Relaxed structures from a DFT study of vanadium (V, which isn't a vacancy) on Ta's site in Ta3N5 (Cmcm)

They can include metastable forms and reference structures, such as a clean host or a free molecule. Learned potentials proposed many of the starting structures, and made any amorphous part.

A periodic cell (N100Ta59V, charge -1, atomic moments summing to 0.9 μB), relaxed in r2SCAN with forces of up to 0.19 eV/Å left:
160
Lattice="5.8084 -5.1308 10.2984 5.8084 -5.1308 -10.2984 13.553 5.1308 0" pbc="T T T"
Ta 15.486 -1.365 -9.681
N 13.553 -1.968 -9.536
N 5.803 -4.645 -9.057
Ta 9.678 -3.112 -7.724
Ta 13.551 -3.111 -7.725
N 11.616 -2.428 -7.724
N 15.487 -2.428 -7.722
N 9.67 -4.647 -6.376
N 13.548 -4.65 -6.375
N 15.498 0.484 -6.377
N 5.814 -4.613 -6.338
N 9.675 -1.977 -5.906
N 13.55 -1.972 -5.907
N 17.425 -1.961 -5.906
N 21.296 -1.962 -5.906
Ta 9.677 -6.493 -5.767
Ta 11.611 -1.375 -5.762
Ta 15.489 -1.363 -5.766
Ta 7.729 -1.395 -5.746
Ta 19.36 -1.335 -5.716
V 5.805 -3.779 -4.641
Ta 9.64 -3.756 -4.522
Ta 13.543 -3.762 -4.53
Ta 17.423 -3.755 -4.528
Ta 15.531 1.375 -4.523
N 3.909 -3.172 -4.387
N 7.713 -3.167 -4.388
N 11.608 -3.162 -4.389
N 15.487 -3.165 -4.386
N 19.361 -3.142 -4.389
N 13.563 1.967 -4.387
N 9.672 -5.614 -3.924
N 13.548 -5.616 -3.922
N 7.74 -0.491 -3.912
N 11.617 -0.484 -3.921
N 15.499 -0.482 -3.924
N 19.356 -0.424 -3.935
N 11.619 -7.835 -2.57
Ta 13.558 -7.152 -2.573
Ta 9.683 -7.145 -2.574
N 9.68 -2.716 -2.575
N 13.552 -2.705 -2.574
N 17.428 -2.683 -2.578
N 21.296 -2.681 -2.578
Ta 3.91 -2.048 -2.594
Ta 7.717 -2.048 -2.597
Ta 11.612 -2.027 -2.579
Ta 15.492 -2.014 -2.576
Ta 19.363 -1.961 -2.602
N 11.621 2.427 -2.573
N 15.494 2.416 -2.575
Ta 13.567 3.104 -2.575
N 5.811 -2.68 -2.525
N 9.687 -5.612 -1.224
N 13.558 -5.614 -1.225
N 17.432 -5.61 -1.227
N 21.296 -5.611 -1.227
N 3.877 -0.489 -1.224
N 7.749 -0.489 -1.222
N 11.615 -0.485 -1.224
N 15.485 -0.481 -1.222
N 19.362 -0.468 -1.223
N 9.678 -8.293 -0.761
N 13.554 -8.295 -0.758
N 3.868 -3.162 -0.751
N 7.752 -3.162 -0.751
N 11.62 -3.158 -0.757
N 15.492 -3.159 -0.762
N 19.36 -3.146 -0.776
N 9.682 1.971 -0.76
N 13.552 1.975 -0.754
Ta 11.615 -8.897 -0.616
Ta 9.681 -3.758 -0.617
Ta 13.557 -3.76 -0.618
Ta 17.434 -3.754 -0.624
Ta 21.288 -3.754 -0.626
Ta 5.81 -3.744 -0.634
Ta 7.747 1.358 -0.623
Ta 11.618 1.366 -0.616
Ta 15.49 1.372 -0.615
Ta 9.676 -6.5 0.619
Ta 13.559 -6.501 0.619
Ta 17.428 -6.496 0.615
Ta 3.871 -1.37 0.614
Ta 7.75 -1.371 0.614
Ta 11.619 -1.367 0.621
Ta 15.487 -1.365 0.621
Ta 19.359 -1.355 0.617
Ta 13.551 3.765 0.631
N 11.617 -7.097 0.761
N 15.493 -7.098 0.759
N 5.81 -1.967 0.763
N 9.686 -1.972 0.769
N 13.554 -1.973 0.766
N 17.425 -1.966 0.762
N 21.293 -1.966 0.757
N 11.613 3.163 0.764
N 15.488 3.163 0.766
N 9.678 -4.651 1.228
N 13.556 -4.65 1.226
N 5.806 -4.644 1.232
N 17.431 -4.644 1.223
N 21.286 -4.642 1.221
N 3.873 0.484 1.226
N 7.747 0.483 1.227
N 11.62 0.486 1.23
N 15.482 0.485 1.23
Ta 11.613 -8.224 2.575
N 9.675 -7.559 2.571
N 13.557 -7.557 2.572
Ta 5.804 -3.116 2.574
Ta 9.677 -3.121 2.583
Ta 13.55 -3.123 2.583
Ta 17.423 -3.114 2.576
Ta 21.293 -3.112 2.575
N 3.871 -2.433 2.578
N 7.745 -2.436 2.58
N 11.618 -2.436 2.58
N 15.488 -2.433 2.579
N 19.36 -2.428 2.576
Ta 11.618 2.027 2.582
Ta 15.479 2.027 2.582
N 13.55 2.71 2.578
N 5.812 -4.652 3.93
N 9.683 -4.657 3.932
N 13.551 -4.657 3.932
N 17.424 -4.65 3.926
N 11.617 0.486 3.927
N 15.485 0.486 3.928
N 11.616 -7.106 4.377
N 5.807 -1.971 4.393
N 9.682 -1.97 4.392
N 13.555 -1.97 4.392
N 17.427 -1.969 4.391
N 21.303 -1.977 4.393
Ta 7.741 -1.37 4.532
Ta 11.618 -1.367 4.534
Ta 15.49 -1.367 4.535
Ta 19.368 -1.376 4.539
Ta 9.696 -6.524 4.552
Ta 5.812 -3.766 5.768
Ta 9.686 -3.775 5.765
Ta 13.558 -3.775 5.764
Ta 17.437 -3.762 5.769
Ta 15.49 1.375 5.771
N 3.874 -3.167 5.914
N 7.75 -3.167 5.913
N 11.621 -3.164 5.912
N 15.492 -3.163 5.912
N 9.695 -5.623 6.386
N 11.625 -0.479 6.375
N 15.488 -0.479 6.377
N 19.371 -0.486 6.382
N 9.684 -2.699 7.724
N 13.557 -2.701 7.724
Ta 11.624 -2.019 7.725
Ta 15.495 -2.02 7.725
N 19.367 -0.484 9.08
N 11.619 -3.161 9.537
Ta 9.683 -3.773 9.675

A periodic cell (N100Ta59V, charge +1, atomic moments summing to 0.9 μB), relaxed in r2SCAN with forces of up to 0.25 eV/Å left:
160
Lattice="5.8084 -5.1308 10.2984 5.8084 -5.1308 -10.2984 13.553 5.1308 0" pbc="T T T"
Ta 15.482 -1.369 -9.691
N 13.545 -1.952 -9.555
N 5.819 -4.659 -9.024
N 15.468 -2.429 -7.755
Ta 9.674 -3.105 -7.73
Ta 13.532 -3.108 -7.739
N 11.614 -2.41 -7.738
N 9.676 -4.629 -6.38
N 13.54 -4.629 -6.382
N 15.483 0.507 -6.385
N 5.807 -4.716 -6.305
N 17.393 -1.982 -5.962
N 21.333 -1.982 -5.963
Ta 19.362 -1.557 -5.963
N 13.557 -1.953 -5.924
N 9.698 -1.941 -5.935
Ta 9.689 -6.474 -5.773
Ta 7.776 -1.35 -5.759
Ta 11.625 -1.345 -5.777
Ta 15.48 -1.344 -5.777
N 5.804 -5 -4.869
Ta 9.661 -3.729 -4.533
Ta 13.542 -3.743 -4.539
Ta 17.414 -3.719 -4.538
Ta 15.508 1.401 -4.538
V 5.807 -3.299 -4.428
N 3.826 -3.053 -4.389
N 7.787 -3.055 -4.389
N 11.617 -3.135 -4.404
N 15.496 -3.149 -4.397
N 19.366 -2.948 -4.376
N 13.553 2.003 -4.396
N 9.667 -5.597 -3.933
N 13.542 -5.594 -3.93
N 11.623 -0.459 -3.936
N 15.512 -0.464 -3.94
N 7.78 -0.43 -3.919
N 11.618 -7.833 -2.572
Ta 9.701 -7.125 -2.57
Ta 13.552 -7.128 -2.578
N 9.707 -2.688 -2.565
N 13.556 -2.69 -2.586
N 17.407 -2.692 -2.559
N 21.324 -2.694 -2.554
N 5.81 -2.616 -2.578
Ta 3.834 -1.988 -2.599
Ta 7.79 -1.988 -2.599
Ta 11.628 -1.996 -2.59
Ta 15.48 -1.996 -2.584
N 11.613 2.447 -2.582
N 15.462 2.445 -2.563
Ta 13.543 3.134 -2.586
Ta 19.366 -2.135 -2.379
N 19.364 -0.483 -1.353
N 9.704 -5.609 -1.218
N 13.531 -5.607 -1.223
N 17.389 -5.602 -1.231
N 21.335 -5.599 -1.236
N 3.85 -0.458 -1.234
N 7.771 -0.46 -1.231
N 11.627 -0.47 -1.24
N 15.469 -0.474 -1.236
N 13.553 -8.272 -0.757
N 3.872 -3.156 -0.792
N 7.751 -3.156 -0.789
N 15.466 -3.154 -0.761
N 19.364 -3.209 -0.756
N 11.617 -3.143 -0.765
N 9.676 1.993 -0.774
N 13.545 1.983 -0.762
N 9.709 -8.284 -0.745
Ta 5.812 -3.732 -0.67
Ta 11.639 -8.879 -0.591
Ta 9.682 -3.751 -0.625
Ta 13.53 -3.761 -0.619
Ta 17.353 -3.775 -0.606
Ta 21.374 -3.772 -0.604
Ta 7.743 1.388 -0.633
Ta 11.611 1.379 -0.642
Ta 15.489 1.382 -0.643
Ta 9.688 -6.48 0.64
Ta 13.551 -6.488 0.634
Ta 17.417 -6.5 0.618
Ta 3.882 -1.351 0.59
Ta 7.748 -1.353 0.597
Ta 11.61 -1.368 0.602
Ta 15.48 -1.364 0.608
Ta 19.361 -1.364 0.647
Ta 13.555 3.76 0.593
N 5.815 -1.988 0.711
N 9.677 -1.963 0.747
N 17.424 -1.959 0.731
N 21.3 -1.955 0.738
N 11.614 3.172 0.748
N 15.499 3.171 0.74
N 11.619 -7.112 0.801
N 15.481 -7.092 0.756
N 13.548 -1.953 0.754
N 5.814 -4.644 1.161
N 9.684 -4.631 1.226
N 13.543 -4.632 1.223
N 17.399 -4.641 1.224
N 21.31 -4.644 1.222
N 3.891 0.491 1.217
N 7.724 0.495 1.214
N 11.574 0.486 1.205
N 15.523 0.486 1.208
N 3.9 -2.429 2.538
N 19.355 -2.391 2.531
Ta 11.556 2.001 2.527
Ta 15.553 2.004 2.526
N 13.557 2.648 2.51
Ta 11.617 -8.258 2.6
N 9.676 -7.542 2.577
N 13.554 -7.543 2.581
Ta 5.823 -3.106 2.558
Ta 9.679 -3.091 2.574
Ta 13.545 -3.093 2.573
Ta 17.412 -3.094 2.564
Ta 21.301 -3.099 2.565
N 7.742 -2.41 2.56
N 11.614 -2.408 2.569
N 15.487 -2.409 2.563
N 5.807 -4.63 3.901
N 9.675 -4.619 3.92
N 13.55 -4.619 3.92
N 17.438 -4.622 3.912
N 11.616 0.507 3.923
N 15.502 0.507 3.923
N 11.614 -7.078 4.403
N 5.805 -1.959 4.364
N 9.678 -1.929 4.376
N 13.553 -1.932 4.372
N 17.422 -1.948 4.369
N 21.275 -1.944 4.354
Ta 9.646 -6.48 4.539
Ta 7.743 -1.347 4.524
Ta 11.618 -1.339 4.529
Ta 15.483 -1.34 4.528
Ta 19.349 -1.347 4.529
Ta 5.813 -3.739 5.754
Ta 9.677 -3.73 5.753
Ta 13.556 -3.73 5.753
Ta 17.431 -3.739 5.755
Ta 15.505 1.413 5.761
N 3.87 -3.147 5.907
N 7.738 -3.134 5.898
N 11.615 -3.128 5.9
N 15.493 -3.125 5.898
N 9.65 -5.562 6.378
N 19.355 -0.458 6.365
N 11.66 -0.44 6.374
N 15.445 -0.441 6.372
N 9.674 -2.67 7.718
N 13.551 -2.667 7.717
Ta 11.616 -1.996 7.711
Ta 15.485 -1.997 7.709
N 19.367 -0.463 9.079
N 11.614 -3.14 9.525
Ta 9.681 -3.742 9.672

A periodic cell (N100Ta59V, charge +3, atomic moments summing to 0.7 μB), relaxed in r2SCAN with forces of up to 0.19 eV/Å left:
160
Lattice="5.8084 -5.1308 10.2984 5.8084 -5.1308 -10.2984 13.553 5.1308 0" pbc="T T T"
Ta 15.488 -1.376 -9.681
N 13.548 -1.961 -9.543
N 5.824 -4.644 -9.01
Ta 9.678 -3.113 -7.725
Ta 13.531 -3.12 -7.727
N 11.608 -2.424 -7.725
N 15.469 -2.44 -7.741
N 9.662 -4.637 -6.371
N 13.545 -4.638 -6.373
N 15.494 0.497 -6.376
N 5.806 -4.755 -6.309
Ta 19.362 -1.622 -5.957
N 9.688 -1.959 -5.911
N 13.553 -1.96 -5.915
N 17.398 -1.98 -5.946
N 21.333 -1.98 -5.947
Ta 9.692 -6.487 -5.765
Ta 11.627 -1.351 -5.77
Ta 15.477 -1.36 -5.771
Ta 7.794 -1.328 -5.77
N 5.809 -4.922 -4.981
Ta 13.545 -3.755 -4.531
Ta 9.673 -3.749 -4.531
Ta 17.409 -3.735 -4.519
Ta 15.497 1.381 -4.538
V 5.807 -3.176 -4.4
N 11.611 -3.153 -4.397
N 15.495 -3.155 -4.39
N 3.885 -3.122 -4.381
N 7.726 -3.122 -4.382
N 19.367 -2.967 -4.361
N 13.557 1.984 -4.388
N 9.675 -5.605 -3.924
N 13.545 -5.602 -3.923
N 11.619 -0.467 -3.933
N 15.51 -0.472 -3.932
N 7.807 -0.445 -3.932
N 11.619 -7.845 -2.562
Ta 9.696 -7.136 -2.565
Ta 13.554 -7.134 -2.577
N 9.695 -2.685 -2.581
N 13.554 -2.691 -2.582
N 17.411 -2.702 -2.55
N 5.806 -2.573 -2.621
Ta 3.804 -1.966 -2.57
Ta 7.813 -1.964 -2.572
Ta 11.633 -1.997 -2.587
Ta 15.483 -2.003 -2.575
N 11.617 2.441 -2.575
N 15.471 2.442 -2.575
Ta 13.538 3.129 -2.581
N 21.322 -2.705 -2.545
Ta 19.366 -2.154 -2.362
N 19.363 -0.488 -1.363
N 9.686 -5.61 -1.216
N 13.542 -5.606 -1.22
N 17.39 -5.61 -1.222
N 21.336 -5.608 -1.225
N 3.841 -0.462 -1.226
N 7.775 -0.462 -1.227
N 11.633 -0.471 -1.235
N 15.471 -0.477 -1.23
N 13.555 -8.272 -0.751
N 3.886 -3.159 -0.806
N 7.731 -3.158 -0.807
N 15.463 -3.156 -0.755
N 11.604 -3.148 -0.771
N 9.681 1.988 -0.764
N 13.557 1.985 -0.755
N 9.712 -8.287 -0.739
N 19.365 -3.212 -0.739
Ta 11.644 -8.883 -0.615
Ta 5.809 -3.76 -0.639
Ta 13.525 -3.755 -0.619
Ta 17.349 -3.785 -0.598
Ta 21.38 -3.784 -0.599
Ta 9.672 -3.75 -0.621
Ta 7.745 1.391 -0.621
Ta 11.616 1.378 -0.636
Ta 15.494 1.373 -0.633
Ta 9.669 -6.47 0.625
Ta 13.569 -6.475 0.619
Ta 17.424 -6.504 0.625
Ta 3.883 -1.355 0.609
Ta 7.738 -1.356 0.612
Ta 11.605 -1.373 0.603
Ta 15.482 -1.373 0.614
Ta 13.56 3.759 0.608
N 5.813 -1.996 0.721
N 9.669 -1.973 0.743
N 17.425 -1.97 0.739
N 21.302 -1.964 0.749
Ta 19.357 -1.386 0.662
N 11.619 -7.092 0.79
N 15.482 -7.099 0.767
N 13.545 -1.956 0.754
N 11.622 3.169 0.764
N 15.502 3.165 0.754
N 5.813 -4.652 1.157
N 9.667 -4.631 1.225
N 13.541 -4.632 1.225
N 17.399 -4.648 1.232
N 21.316 -4.648 1.232
N 3.896 0.487 1.225
N 7.719 0.488 1.22
N 11.568 0.479 1.211
N 15.541 0.481 1.211
Ta 11.621 -8.199 2.512
N 3.903 -2.434 2.549
N 19.362 -2.399 2.536
Ta 11.55 1.982 2.534
Ta 15.566 1.987 2.535
N 13.561 2.622 2.527
N 9.686 -7.547 2.592
N 13.545 -7.546 2.598
Ta 5.827 -3.114 2.572
Ta 9.679 -3.088 2.573
Ta 13.542 -3.089 2.57
Ta 17.407 -3.104 2.573
Ta 21.303 -3.109 2.569
N 7.742 -2.409 2.564
N 11.611 -2.407 2.571
N 15.487 -2.412 2.568
N 5.815 -4.641 3.907
N 9.681 -4.626 3.914
N 13.549 -4.625 3.915
N 17.431 -4.631 3.919
N 11.614 0.499 3.937
N 15.507 0.5 3.936
N 11.613 -7.076 4.445
N 5.807 -1.971 4.369
N 9.679 -1.951 4.386
N 17.425 -1.956 4.377
N 21.283 -1.96 4.377
N 13.554 -1.95 4.381
Ta 9.626 -6.459 4.529
Ta 7.745 -1.355 4.531
Ta 19.346 -1.355 4.538
Ta 11.62 -1.349 4.534
Ta 15.484 -1.349 4.535
Ta 5.816 -3.745 5.76
Ta 9.678 -3.727 5.767
Ta 13.558 -3.727 5.765
Ta 17.427 -3.746 5.761
Ta 15.511 1.397 5.778
N 3.873 -3.151 5.915
N 7.738 -3.137 5.906
N 11.616 -3.14 5.908
N 15.495 -3.129 5.906
N 9.616 -5.578 6.365
N 11.657 -0.451 6.382
N 19.353 -0.468 6.369
N 15.447 -0.449 6.381
N 9.676 -2.687 7.721
N 13.553 -2.682 7.722
Ta 11.618 -2.003 7.719
Ta 15.487 -2.003 7.718
N 19.372 -0.471 9.094
N 11.614 -3.147 9.533
Ta 9.682 -3.739 9.68

A periodic cell (N50Ta29V, charge +4), relaxed in r2SCAN with forces of up to 0.55 eV/Å left:
80
Lattice="0 -10.2616 0 0 0 10.2984 -9.6807 -5.1308 0" pbc="T T T"
Ta -7.782 -11.614 0.606
Ta -3.922 -11.642 0.617
Ta -9.664 -6.557 0.606
Ta -5.792 -6.497 0.614
N -5.863 -12.247 0.743
Ta -1.965 -6.465 0.67
N -1.957 -1.962 0.747
N -7.73 -7.12 0.762
N -3.878 -7.098 0.778
N -0.03 -7.1 0.777
N -7.755 -9.781 1.206
N -3.87 -9.777 1.216
N -0.058 -9.798 1.239
N -5.872 -4.641 1.201
N -1.914 -4.613 1.242
Ta -1.977 -3.078 2.544
N -7.784 -12.688 2.578
Ta -7.733 -8.264 2.565
Ta -3.874 -8.287 2.591
Ta -0.022 -8.243 2.584
N -5.787 -7.585 2.59
N -1.952 -7.533 2.567
Ta -5.843 -3.117 2.558
N -3.909 -2.426 2.558
N 0 -2.398 2.567
N -9.521 -14.977 3.855
N -7.825 -9.826 3.901
N -3.881 -9.801 3.919
N -5.746 -4.686 3.895
N -1.896 -4.613 3.886
N -5.841 -12.261 4.402
N -7.728 -7.165 4.391
Ta -1.918 -6.408 4.407
N -1.955 -2.006 4.398
Ta -7.782 -11.665 4.488
Ta -3.891 -11.637 4.528
N -0.071 -7.254 4.465
N -3.798 -7.196 4.51
Ta -5.798 -6.524 4.487
Ta 0 -1.461 4.473
V -9.276 -14.272 5.513
Ta -5.752 -3.811 5.735
Ta -7.855 -8.947 5.753
Ta -4.104 -8.887 5.779
Ta -1.964 -3.734 5.79
N -7.703 -13.538 5.923
N -5.902 -8.44 5.893
N -3.869 -3.168 5.921
N -0.033 -3.098 5.903
N -7.901 -10.811 6.332
N -5.804 -5.676 6.325
N -1.981 -5.661 6.286
N -9.576 -5.561 6.329
N -3.831 -10.745 6.363
N -0.811 -8.208 6.692
N -3.883 -7.832 7.58
N -0.155 -7.545 7.55
N -5.792 -12.91 7.704
Ta -7.629 -12.239 7.742
Ta -3.848 -12.227 7.723
N -7.759 -7.829 7.704
Ta -9.674 -7.1 7.745
Ta -5.853 -7.119 7.743
N -1.932 -2.692 7.724
Ta -2.146 -6.895 7.831
N -7.707 -10.737 9.057
N -3.877 -10.732 9.078
N -5.807 -5.611 9.057
N -2.115 -5.521 9.14
N -0.035 -0.46 9.064
N -7.85 -13.437 9.419
N -9.675 -8.254 9.537
N -5.785 -8.282 9.511
N -1.939 -8.247 9.489
N -3.916 -3.139 9.547
Ta -7.727 -8.876 9.667
Ta -3.86 -8.901 9.711
Ta -5.851 -3.753 9.675
Ta -1.975 -3.657 9.715
Ta -0.07 -8.923 9.817

A periodic cell (N50Ta29V, charge +4), relaxed in r2SCAN with forces of up to 0.83 eV/Å left:
80
Lattice="0 -10.2616 0 0 0 10.2984 -9.6807 -5.1308 0" pbc="T T T"
Ta -7.717 -11.665 0.566
Ta -3.878 -11.644 0.605
N -0.005 -7.287 0.633
Ta -5.802 -6.514 0.595
Ta -1.965 -6.534 0.574
Ta -0.001 -1.65 0.552
N -5.818 -12.251 0.725
N -3.871 -7.125 0.727
N -7.73 -7.119 0.774
N -1.958 -1.992 0.768
N -7.76 -9.813 1.172
N -3.86 -9.791 1.201
N -5.829 -4.661 1.199
N -1.927 -4.681 1.171
N -0.012 -10.061 1.854
N -7.77 -12.631 2.549
N -1.919 -7.475 2.55
Ta -7.735 -8.312 2.555
Ta -3.891 -8.253 2.551
Ta -0.007 -8.077 2.559
N -5.789 -7.612 2.558
Ta -1.97 -3.183 2.556
Ta -5.815 -3.127 2.552
N -0.007 -2.551 2.559
N -3.903 -2.48 2.557
N -0.011 -10.068 3.12
N -7.801 -9.818 3.924
N -3.848 -9.79 3.895
N -5.834 -4.66 3.897
N -1.879 -4.683 3.924
N -7.738 -7.097 4.324
N -1.952 -1.972 4.331
N -5.833 -12.25 4.38
N -3.857 -7.122 4.378
Ta -7.741 -11.678 4.538
Ta -3.883 -11.643 4.488
N -0.008 -7.339 4.487
Ta -5.799 -6.512 4.498
Ta -1.946 -6.541 4.529
Ta 0 -1.56 4.553
Ta -7.73 -8.911 5.745
Ta -3.88 -8.915 5.735
Ta -5.819 -3.782 5.737
Ta -1.969 -3.775 5.749
N -7.79 -13.466 5.922
N -5.826 -8.318 5.881
N -1.896 -8.334 5.918
N -3.865 -3.189 5.881
N -0.001 -3.057 5.875
V -0.019 -8.724 6.016
N -0.005 -0.272 6.143
N -3.881 -10.759 6.334
N -5.804 -5.629 6.336
N -7.738 -10.747 6.359
N -1.963 -5.615 6.359
N -5.771 -12.943 7.677
Ta -7.621 -12.273 7.671
Ta -3.828 -12.255 7.691
N -7.801 -7.771 7.692
N -3.91 -7.821 7.675
N -0.006 -7.824 7.67
Ta -5.838 -7.13 7.689
Ta -2.053 -7.131 7.674
Ta -9.671 -7.001 7.723
N -1.882 -2.642 7.692
N -7.739 -10.761 9.03
N -1.955 -5.628 9.033
N -3.879 -10.765 9.058
N -5.797 -5.636 9.054
N -0.003 -0.437 9.231
Ta -0.009 -8.754 9.415
N -7.724 -13.449 9.467
N -5.824 -8.313 9.494
N -1.963 -8.316 9.468
N -3.867 -3.184 9.497
N -0.001 -3.127 9.495
Ta -7.715 -8.933 9.635
Ta -1.983 -3.795 9.635
Ta -3.896 -8.919 9.659
Ta -5.797 -3.793 9.659

A periodic cell (N50Ta29V, charge +4), relaxed in HSE06 with forces of up to 0.25 eV/Å left:
80
Lattice="0 -10.2616 0 0 0 10.2984 -9.6807 -5.1308 0" pbc="T T T"
Ta -7.724 -11.63 0.608
Ta -3.887 -11.634 0.603
Ta -9.634 -6.496 0.62
Ta -5.76 -6.492 0.611
Ta -1.936 -6.523 0.681
N -9.663 -12.27 0.767
N -5.812 -12.256 0.763
N -7.711 -7.114 0.76
N -3.846 -7.122 0.789
N -1.915 -1.986 0.751
N -9.663 -14.923 1.205
N -7.672 -9.781 1.211
N -3.837 -9.789 1.214
N -5.838 -4.656 1.212
N -1.995 -4.648 1.234
Ta -9.644 -13.413 2.523
Ta -7.637 -8.269 2.549
Ta -2.015 -3.102 2.538
N -7.76 -12.687 2.589
Ta -3.824 -8.298 2.606
N -5.745 -7.61 2.596
N -1.893 -7.564 2.569
N -9.659 -7.525 2.552
Ta -5.835 -3.139 2.567
N -3.894 -2.451 2.573
N -7.797 -9.762 3.93
N -5.735 -4.666 3.926
N -1.882 -4.601 3.909
N -3.797 -9.803 3.958
N -9.472 -14.923 4.064
Ta -9.64 -6.616 4.279
N -5.828 -12.259 4.397
N -7.697 -7.103 4.362
Ta -1.916 -6.386 4.436
N -1.942 -1.996 4.374
Ta -3.888 -11.653 4.532
Ta -7.72 -11.594 4.526
N -3.782 -7.179 4.478
N -0.034 -7.181 4.451
Ta -5.751 -6.491 4.523
V -9.455 -13.845 5.519
Ta -4.032 -8.935 5.816
Ta -7.792 -8.845 5.775
Ta -5.781 -3.773 5.778
Ta -1.923 -3.688 5.801
N -7.751 -13.441 5.909
N -5.858 -8.342 5.924
N -9.673 -7.977 5.906
N -3.844 -3.185 5.907
N -1.755 -9.164 6.085
N -7.82 -10.718 6.348
N -1.008 -10.055 6.29
N -1.87 -5.657 6.293
N -5.808 -5.638 6.349
N -4.045 -10.796 6.368
N -3.768 -7.804 7.592
N -5.811 -12.992 7.699
Ta -3.905 -12.285 7.724
Ta -7.774 -12.239 7.72
N -7.722 -7.805 7.747
N -0.016 -7.727 7.723
Ta -5.766 -7.126 7.74
N -1.942 -2.745 7.74
Ta -1.874 -6.961 7.841
Ta -9.678 -7.227 7.924
N -9.659 -5.606 9.004
N -3.83 -10.754 9.082
N -7.714 -10.734 9.079
N -5.761 -5.624 9.081
N -1.886 -5.579 9.123
N -7.748 -13.402 9.512
N -9.659 -8.303 9.537
N -5.737 -8.292 9.505
N -3.89 -3.159 9.549
Ta -9.67 -13.971 9.637
N -1.918 -8.251 9.553
Ta -7.65 -8.896 9.674
Ta -3.817 -8.908 9.699
Ta -5.828 -3.758 9.674
Ta -1.997 -3.719 9.737

A periodic cell (N50Ta29V, charge +3, net moment 1 μB), relaxed in HSE06 with forces of up to 0.97 eV/Å left:
80
Lattice="0 -10.2616 0 0 0 10.2984 -9.6807 -5.1308 0" pbc="T T T"
Ta -7.706 -11.649 0.605
Ta -3.877 -11.638 0.633
Ta -5.797 -6.508 0.635
Ta -1.967 -6.519 0.611
Ta -9.675 -6.541 0.677
N -9.679 -12.259 0.752
N -5.816 -12.265 0.775
N -7.742 -7.123 0.773
N -3.863 -7.13 0.775
N -1.939 -1.993 0.775
N -7.679 -9.817 1.237
N -3.844 -9.795 1.234
N -0.003 -9.785 1.207
N -5.837 -4.665 1.234
N -2.005 -4.685 1.237
Ta -0.007 -8.187 2.45
N 0.001 -2.523 2.514
N -7.768 -12.708 2.612
Ta -7.655 -8.316 2.555
Ta -3.862 -8.274 2.583
N -5.784 -7.611 2.568
N -1.916 -7.571 2.603
Ta -2.04 -3.18 2.554
Ta -5.839 -3.147 2.586
N -3.902 -2.478 2.574
N -9.68 -15.098 3.904
N -7.75 -9.774 3.97
N -3.856 -9.78 3.955
N -5.827 -4.651 3.957
N -1.92 -4.641 3.966
Ta -9.676 -6.834 4.34
N -5.799 -12.234 4.386
N -7.715 -7.12 4.355
N -3.879 -7.106 4.382
N -1.963 -1.99 4.358
N -0.003 -7.139 4.452
Ta -7.685 -11.631 4.572
Ta -3.875 -11.632 4.556
Ta -5.798 -6.5 4.564
Ta -1.988 -6.491 4.564
N -9.679 -15.145 5.163
Ta -7.715 -8.877 5.794
Ta -3.864 -8.893 5.776
Ta -5.817 -3.759 5.784
Ta -1.963 -3.742 5.795
N -7.713 -13.35 5.941
N -5.806 -8.276 5.934
V -0.013 -8.305 5.898
N -1.958 -8.223 5.943
N -3.866 -3.146 5.931
N -9.674 -8.116 5.966
N -7.729 -10.71 6.398
N -3.848 -10.743 6.381
N -5.822 -5.613 6.382
N -1.959 -5.578 6.393
N -9.678 -12.881 7.707
Ta -7.666 -12.261 7.73
Ta -3.861 -12.268 7.745
Ta -5.794 -7.139 7.747
Ta -1.996 -7.124 7.735
N -5.783 -12.962 7.75
N -7.724 -7.848 7.781
N -3.885 -7.829 7.753
N -1.944 -2.711 7.774
Ta -9.67 -7.302 7.968
N -9.675 -5.643 8.995
N -3.867 -10.759 9.104
N -7.691 -10.747 9.104
N -5.805 -5.63 9.103
N -1.976 -5.614 9.104
N -7.759 -13.427 9.514
N -1.913 -8.294 9.518
Ta -9.68 -14.037 9.649
N -9.677 -8.34 9.59
N -5.776 -8.301 9.563
N -3.896 -3.169 9.559
Ta -7.655 -8.913 9.704
Ta -3.851 -8.911 9.697
Ta -5.826 -3.781 9.697
Ta -2.022 -3.781 9.71
